Calculated properties

Formula, Symmetry, System, measured, Theory, Remark, Result
BiLiO3, "R-3c, No. 167", -, -, SevenNet-0 (machine-learned potential), -, heat of formation -1.2 eV/atom
(110)-oriented BO4Sb surface, "I41/amd, No. 141", film thickness 8.9 Å, -, HSE06@PBE, -, computed bandgap energy 3.4 eV
MoW3Te8, Pm, -, -, PBE+D3(BJ), -, density of states within about 0.4 eV of the Fermi energy 0.310 states/eV per atom
LiMgSn, "F-43m, No. 216", -, -, AM05, -, density of states within about 0.2 eV of the Fermi energy 0.429 states/eV per atom; Fermi velocity averaged over the Fermi surface 8.433 10⁵ m/s
AlB5N8Sc2, "Cm, No. 8", -, -, DFT (PBEsol), -, computed bandgap energy 1.9 eV
ordered Hf0.5Zr0.5O2, "Pmmn, No. 59", -, -, DFT (PBEsol), -, mean atomic volume 11 Å³/atom
F4NaY, -, "film with its surfaces parallel to the (11-20) planes, approx. thickness: 8 Å, orientation: {110} (parent cubic basis), substitution: Tl for outermost Y", -, HSEsol, -, ionization energy 9.2 eV
Sr2MgB2S6, C2/m, "(100) surface, 4.8 Å film", -, DFT (PBEsol), -, EA 2.4 eV
tetrataenite (FeNi), -, "(110) facet, film thickness 8.7 Å", -, DFT (PBEsol), -, surface formation energy 2.7 J m⁻²
hexagonal La2O3, P-3m1, "neutral Li interstitial, under +1% of biaxial strain in the (0001) plane, 30-atom cell", undoped La2O3 (P-3m1): band gap = 5.4 eV, HSE06 hybrid DFT, doubtful, computed largest energy gap near the Fermi level 4.008 eV; net μ_spin per cell 1 Bohr magnetons
GaInO3, "R32, No. 155", -, "GaInO3 (β-Ga2O3 type, C2/m): band gap = 3.3 eV (approximate)", PBE0, -, computed bandgap energy 3.7 eV
Cd5ZnSeTe5, P3m1, "As substituting for Te (site 4 of 5), 1 in 15", -, SevenNet-l3i5 (machine-learned potential), -, substitution energy E_sub 1.0 eV
(010)-oriented Nb2S5 surface, "Pmmn, No. 59", film thickness 15.1 Å, -, r2SCAN meta-GGA, doubtful: it includes the strain energy of another functional's geometry, surface formation energy 0.4 J m⁻²
ordered In0.8Al0.2Sb0.2As0.8, "P1, No. 1", -, -, DFT (PBE), -, heat of formation -0.2 eV/atom
Ta2TiC3, Immm, "(001) surface, 14.1 Å film", -, DFT (PBEsol), -, WF 3.8 eV
β-Ga2Se3, Cc, "(010) surface, 17.5 Å film", "bulk Ga2Se3 (β, Cc): band gap = 1.98 eV (300 K, electrical)", LAK, -, computed direct band gap 2.012 eV
ordered In0.75Ga0.25As0.5Sb0.5, "Pm, No. 6", "neutral native indium interstitial (In_{i}), cell size N_atoms = 32", -, DFT-LDA, -, density of states within about 0.4 eV of the Fermi energy 0.400 states/eV per atom
(010)-oriented ordered GeS0.5Te0.5 surface, "Cm, No. 8", film thickness 6.0 Å, -, DFT-LDA, -, EA 4.4 eV
(110)-oriented LaOS surface, "Cmce, No. 64", film thickness 8.2 Å, -, DFT (PBE), -, mean nearest-neighbor separation 2.212 angstrom; slab thickness between the outermost nuclei 7.147 angstrom; shortest interatomic contact 2.114 angstrom
Zr2GeSi3O12, P2, -, -, r2SCAN meta-GGA, -, static relative permittivity 6
α-PbO2-type GeO2, Pbcn, "(100) surface, 4.3 Å film", "bulk GeO2 (rutile, P42/mnm): band gap = 4.68 eV (10 K, optical absorption)", HSE06@PBE, -, computed bandgap energy 4.0 eV
ordered Ge0.25Si0.75O2, "Cmmm, No. 65", "antimony incorporated on the silicon sublattice (Sb_{Si}) (site 2 of 2), doped with 8.33% antimony", -, DFT (PBEsol), -, "cell parameter a 6.053 angstrom; unit-cell edge length b 6.133 angstrom; c-axis lattice parameter 5.557 angstrom; ⟨d_NN⟩ (dopant site, 6-fold coordination) 2.034 angstrom; relative change in mean atomic volume 4.300 %"
orthorhombic PtSi, "Pnma, No. 62", -, -, r2SCAN meta-GGA, -, density of states within about 0.2 eV of the Fermi energy 0.229 states/eV per atom
(001)-oriented O4SeZn surface, "P2/c, No. 13", film thickness 9.6 Å, -, DFT (PBE), "doubtful: the cells may differ in a second way, such as a distortion that only some of them made, so their differences needn't come from the stated change", ionization energy 8.2 eV